Simulation summary

platinum(IV) sulfide (P$\bar{3}$m1)
functional: DFT-LDA
atomic volume: 16.5 A^3/atom
lab value: volume = 18.26 Å³/atom (diffraction)

CsCl-type IrAl
functional: GGA-PBEsol
incompressibility: 247 GPa

IrCoSi2 (P21), +3.6% biaxial strain in the (001) plane
functional: MACE-MPA-0+D3(BJ) (machine-learned potential)
atomic volume: 12.2 A^3/atom

MgTiCo6C2 (P4/mmm), +2% uniaxial strain along [100]
functional: r²SCAN
calculated band-gap energy: 0.00 eV

Ti$_6$VSiC$_4$ (P$\bar{6}$m2)
functional: r²SCAN
lattice constant a: 3.047 Å
unit cell dimension c: 18.38 Å
mass density: 4.656 g/cc
⟨d$_{NN}$⟩: 2.222 Å

Hf$_3$Nb$_3$C$_4$ (P3m1)
functional: r²SCAN
mass density: 10.05 g/cc
⟨d$_{NN}$⟩: 2.203 Å
lattice constant a: 3.232 Å
unit cell dimension c: 15.75 Å
average distance from the Nb site to its first coordination shell: 2.222 Å

Li$_3$AlGa$_2$S$_6$, 2D sheet
functional: GGA-PBE
ionization potential: 7.00 eV

GeGaSbTe$_4$, 2D sheet, biaxial in-plane strain ε = +3.6%
functional: GGA-PBE
⟨d$_{NN}$⟩: 2.954 Å
z$_{max}$ − z$_{min}$ of the atomic positions: 10.16 Å
d$_{min}$(Ga–first shell): 2.816 Å
distance from Ga to its farthest first-shell neighbor: 3.166 Å

ScYN2 (P4/mmm)
functional: GGA-PBEsol
incompressibility: 186 GPa

Mn$_5$Si$_3$ (P6$_3$/mcm), +1% axial strain in the [11$\bar{2}$0] direction
functional: DFT-LDA
density of states within about 0.4 eV of the Fermi energy: 1.115 states/eV per atom
ΔE vs. the undeformed cell: 1.290 meV per atom
axial stress under uniaxial loading (tensile positive): 4.137 GPa

InGa$_2$As$_3$ (Imm2), (010) plane strained biaxially by -0.5%
functional: GGA-PBEsol
ΔE vs. the undeformed cell: 0.501 meV per atom
half-trace of the in-plane stress tensor (compression negative): -0.664 GPa

In$_3$Sb$_2$As (C222)
functional: GGA-PBE
ΔE$_f$: -0.15 eV/atom

WC-type VN (P-6m2)
functional: GGA-PBEsol
atomic volume: 8.4 A^3/atom
lab value: VN (Fm-3m): volume = 8.77 Å³/atom (diffraction)

NdFe4Ni4Al4 (I4/mmm)
functional: GGA-PBE
ΔE$_f$: -0.26 eV/atom

CuGe (P6/mmm)
functional: PET-OMat-S (machine-learned potential)
atomic volume: 16.1 A^3/atom

WMo (Amm2), +1.5% axial strain in the [010] direction
functional: GGA-PBEsol
distance from W to its farthest first-shell neighbor: 2.732 Å
avg. transverse strain ε$_T$: -0.389 %